{"compound": "ordered In0.75Ga0.25Se", "space_group": "I-42m, No. 121", "method": "DFT (PBEsol)", "formation enthalpy [eV per atom]": -0.44}
{"compound": "titania (TiO2)", "space_group": "P6222, No. 180", "system": "(10-11) face, slab thickness = 3.9 Å", "method": "DFT (PBE)", "CBM depth below vacuum [eV]": 4.71, "expt.": "TiO2 (rutile, P42/mnm): electron affinity 4 eV"}
{"compound": "SbAlSe3", "space_group": "P3m1, No. 156", "method": "PBE+D3(BJ)", "formation enthalpy [eV per atom]": -0.47}
{"compound": "YScGaN3", "space_group": "P3m1, No. 156", "system": "Zn_Ga, 1 of 4 replaced", "method": "MACE-MPA-0 (machine-learned potential)", "ΔE_sub [eV]": 0.66}
{"compound": "(0001) GaAlO3 surface", "space_group": "R-3, No. 148", "system": "slab thickness = 13.4 Å", "method": "WC", "CBM depth below vacuum [eV]": 3.07}
{"compound": "Pt3PdSi4", "space_group": "Pmc21, No. 26", "system": "Ga_Pt (site 1 of 3), 16.7% Ga-doped", "method": "DFT (PBEsol)", "electronic density of states near the Fermi level (within about 0.4 eV) [states/eV per atom]": 0.317}
{"compound": "ordered Ge0.75Si0.25", "space_group": "P3m1, No. 156", "system": "V_Si (q = 0) (site 1 of 3), supercell of 36 atoms", "method": "DFT (PBE)", "average nearest-neighbor outward relaxation at the defect site [Å]": -0.256, "largest host-atom relaxation distance [Å]": 0.273}
{"compound": "LiPbOI", "space_group": "C2/m, No. 12", "system": "I_i (q = 0), supercell of 24 atoms", "method": "PW91", "net spin magnetization integrated over the cell [μ_B]": 1, "maximum local spin moment [μ_B]": 0.341}
{"compound": "ordered SnS1.5Te0.5", "space_group": "R-3m, No. 166", "method": "DFT (PBEsol)", "crystallographic density Dx [g/cm³]": 5.005, "avg. NN distance rNN [Å]": 2.639, "unit-cell edge length a [Å]": 7.724, "lattice parameter c [Å]": 17.77, "average distance from Te to its 3 nearest neighbors [Å]": 2.896}
{"compound": "AlB2N2P", "space_group": "Imm2, No. 44", "method": "revTPSS", "electronic density of states near the Fermi level (within about 0.4 eV) [states/eV per atom]": 0.176}
{"compound": "TaWSe4", "space_group": "Cm", "system": "sheet, 1 layer", "method": "DFT (PBEsol)", "electronic density of states near the Fermi level (within about 0.2 eV) [states/eV per atom]": 0.536}
{"compound": "Cu3VSe2S2", "space_group": "Cmm2", "method": "DFT (PBE)", "frequency of the highest optical mode at Γ in the computed cell [cm⁻¹]": 424.2, "enthalpy of mixing ΔH_mix from the P-43m end members Cu3VS4 and Cu3VSe4 [meV per atom]": -2.132}
{"compound": "ordered BaGe0.5Si0.5", "space_group": "Amm2, No. 38", "system": "Ge_Si (q = 0), supercell of 28 atoms", "method": "DFT (PBEsol)", "average nearest-neighbor outward relaxation at the defect site [Å]": 0.035, "largest host-atom relaxation distance [Å]": 0.036}
{"compound": "cubic indium(III) arsenide", "space_group": "F-43m, No. 216", "system": "Ge_As, 25% Ge-doped", "method": "PBE+D3", "remark": "doubtful", "net spin magnetization integrated over the cell [μ_B]": 0.342, "maximum local spin moment [μ_B]": 0.123}
{"compound": "(101) Li2PdH4 surface", "space_group": "I4/mmm, No. 139", "system": "slab thickness = 11.0 Å", "method": "hybrid DFT (HSE06)", "ionization potential [eV]": 6.28}
{"compound": "Al2NP", "space_group": "R3m, No. 160", "method": "PBE+D3(BJ)", "elastic stiffness constant C33 [GPa]": 286.4, "elastic stiffness constant C44 [GPa]": 52.15}
{"compound": "chalcopyrite lithium indium ditelluride", "space_group": "I-42d, No. 122", "system": "Te_In (q = 0), 32-atom cell, μi = μi(pure element)", "method": "DFT (PBEsol)", "formation enthalpy [eV]": 2.41}
{"compound": "Al6SbP2As3", "space_group": "P31m", "system": "(10-10) surface, 18.1 Å film", "method": "PET-OMAD-S+D3(BJ) (machine-learned potential)", "surface energy σ [J m⁻²]": 1.08}
{"compound": "ordered Cd0.25Mg0.75O", "space_group": "P-4m2, No. 115", "system": "Cu_Mg (site 2 of 2), 1 of 12 replaced", "method": "DFT (PBEsol)", "ΔE_sub [eV]": 4.87}
{"compound": "(110) ZrSnS4 surface", "space_group": "Imma, No. 74", "system": "slab thickness = 5.1 Å", "method": "HSE06@PBE", "ionization potential [eV]": 6.57}
{"compound": "ScFeO3", "space_group": "R32, No. 155", "method": "DFT (PBE)", "remark": "not the ground state", "volume per atom [A^3/atom]": 11.3}
{"compound": "LaZn2", "space_group": "Imma", "method": "MACE-MPA-0 (machine-learned potential)", "volume per atom [A^3/atom]": 22.7, "expt.": "volume 23.00 Å³/atom (diffraction)"}
{"compound": "α-cristobalite SiO2", "space_group": "P41212", "system": "(001) surface, 10.3 Å film", "method": "MACE-MPA-0 (machine-learned potential)", "surface energy σ [J m⁻²]": 1.89, "expt.": "SiO2 (phase not stated): mean surface energy 0.307 J/m² (silica)"}
{"compound": "W2Mo", "space_group": "I4/mmm, No. 139", "system": "Fe_W, 1 of 18 replaced", "method": "DFT (PBEsol)", "unit-cell edge length a [Å]": 3.132, "lattice parameter c [Å]": 9.403, "average nearest-neighbor distance at the 8-coordinate dopant site [Å]": 2.697, "volume change per atom [%]": -1.111}
{"compound": "Co2HfSi2", "space_group": "I4/mmm, No. 139", "system": "Ru_Co, 1 of 10 replaced", "method": "DFT-LDA", "remark": "doubtful: it includes the strain energy of another functional's geometry", "ΔE_sub [eV]": 0.50}
{"compound": "Zn3SSe2", "space_group": "Cmc21", "system": "(100) surface, 11.7 Å film", "method": "DFT (r2SCAN)", "avg. NN distance rNN [Å]": 2.356, "slab thickness between the outermost nuclei [Å]": 10.15, "minimum interatomic distance [Å]": 2.306}
{"compound": "Y8Bi3SbS6", "space_group": "P-6m2, No. 187", "method": "PET-OMat-S (machine-learned potential)", "frequency of the highest optical mode at Γ in the computed cell [cm⁻¹]": 317.2, "enthalpy of mixing ΔH_mix from the P-6m2 end members Y4Sb2S3 and Y4Bi2S3 [meV per atom]": 5.144}
{"compound": "wurtzite CdS", "space_group": "P63mc", "system": "(11-20) surface, 6.2 Å film", "method": "DFT (r2SCAN)", "CBM depth below vacuum [eV]": 3.87, "expt.": "CdS (P63mc): electron affinity 4.5 eV (approximate value)"}
{"compound": "magnesium metal (Mg)", "space_group": "Fm-3m, No. 225", "system": "O_i (q = 0), supercell of 27 atoms", "method": "DFT (PBEsol)", "largest host-atom relaxation distance [Å]": 0.057}
{"compound": "Mg2ZrO4", "space_group": "Imma, No. 74", "system": "La_Zr, 1 of 4 replaced", "method": "DFT (PBEsol)", "remark": "doubtful: the moment doesn't fit the electron count, so bands are partly filled on this k-mesh", "net spin magnetization integrated over the cell [μ_B]": 0.853, "maximum local spin moment [μ_B]": 0.272}
{"compound": "ordered In0.2Ga0.2Al0.6As", "space_group": "R3m, No. 160", "method": "DFT-LDA", "calculated smallest valence-to-conduction band gap at the same k-point [eV]": 0.179}
{"compound": "zinc-blende Sn0.5Ge0.5", "method": "PET-OMat-S (machine-learned potential)", "formation enthalpy [eV per atom]": 0.03}